Simulation summary

MgZnSn₂O₆ [R3, rhombohedral] / r²SCAN / elastic-constant Debye temperature TD: 494.9 K
SnSiP2 [P3m1] / r²SCAN / lowest zone-centre optic mode frequency (negative when imaginary): 75.13 cm-1
SnSi₂CGe₂ [Cm, monoclinic] / RPBE (remark: doubtful: it includes the strain energy of another functional's geometry) / E_f: 0.33 eV atom⁻¹
cubic strontium fluoride / GGA-PBE / a-axis lattice constant: 5.848 Å / D_calc: 4.172 g/cm³ / mean nearest-neighbour (NN) spacing: 2.532 Å / shortest F–X distance (X in the first shell): 2.532 Å / distance from F to its farthest first-shell neighbor: 2.532 Å [expt.: a = 5.78 Å, density 4.24 g/cm³ (fluorite)]
Hf₂NbTi₅Si₈ [Pmm2, orthorhombic], +2.4% biaxial strain in the (010) plane, other dimensions held / GGA-PBEsol / density of states within about 0.4 eV of the Fermi energy: 0.598 states/eV per atom / E(ε) − E(0): 15.11 meV per atom / average in-plane stress (tensile positive): 6.290 GPa
cadmium (Cd) [Fm3̄m, cubic], at 8 GPa / GGA-PBE / a-axis lattice constant: 4.317 Å / D_calc: 9.280 g/cm³ / mean nearest-neighbour (NN) spacing: 3.053 Å / average nearest-neighbor distance at the 12-coordinate Cd site: 3.053 Å [expt.: Cd (hcp, P63/mmc) at ambient pressure: density 8.64 g/cm³ (293 K)]
SrAuMnAs₂ [I4̄m2, tetragonal] / WC / theoretical band gap Eg: 0.00 eV
YGa5N6 [Cm] / GGA-PBEsol / average nearest-neighbor distance at the 4-coordinate Y site: 2.173 Å
α-silicon nitride / GFN1-xTB (tight binding) / electron band mass: 0.88 m0 [expt.: Si3N4 (amorphous): electron mass 0.5 m_e (film, approximate value)]
SnSi₅C₆ [P3m1, trigonal], +2.4% biaxial strain in the (0001) plane / GLLB-SC / hole conductivity effective mass (directional harmonic mean): 0.712 m0
TiNi4Al [F-43m], -2.4% biaxial strain in the (001) plane / DFT-LDA / density of states within about 0.2 eV of the Fermi energy: 0.869 states/eV per atom
MnFeGe2 [P6/mmm], -0.5% biaxial strain in the (0001) plane / DFT-LDA / density of states within about 0.4 eV of the Fermi energy: 0.935 states/eV per atom / DOS spin polarization near EF: -10.90 % / largest atomic spin magnetic moment: 1.318 μ_B / E(ε) − E(0): 0.828 meV per atom / average in-plane stress (tensile positive): -2.044 GPa
Ga2PAs [P3m1] / GGA-PBE / average volume per atom: 22.3 Å3/atom
C15 lanthanum dialuminide / GGA-PBEsol / density of states within about 0.2 eV of the Fermi energy: 0.642 states/eV per atom
HgAlW₂O₈ [C2/c, monoclinic] / GGA-PBEsol / density of states within about 0.4 eV of the Fermi energy: 0.223 states/eV per atom
magnesium tin nitride (MgSnN₂) [P3m1, trigonal] / HSE / theoretical min. direct gap: 0.611 eV [expt.: MgSnN2 (alloy, Fm-3m): band gap 2.3 eV]